Simulation summary

At the HSE level, ScCdInO4 [R3m, no. 160] (at 10 gigapascals) shows a calculated smallest direct gap of 2.933 eV.
According to r²SCAN, Li2AgSbO4 [P-6m2, no. 187] has a density of states within about 0.2 eV of the Fermi level of 0.230 states/eV per atom.
Experimentally, YTaO4 (C2/c) has a band gap of 5.0 eV (transmittance). According to GGA-PBE, M-YTaO4 [C2/c, no. 15] has a calculated smallest direct gap of 4.312 eV.
According to GGA-PBE, NiSi2 [Fm-3m, no. 225] has a density of states within about 0.2 eV of the Fermi level of 0.299 states/eV per atom and a mean Fermi velocity of 6.911 10⁵ m/s.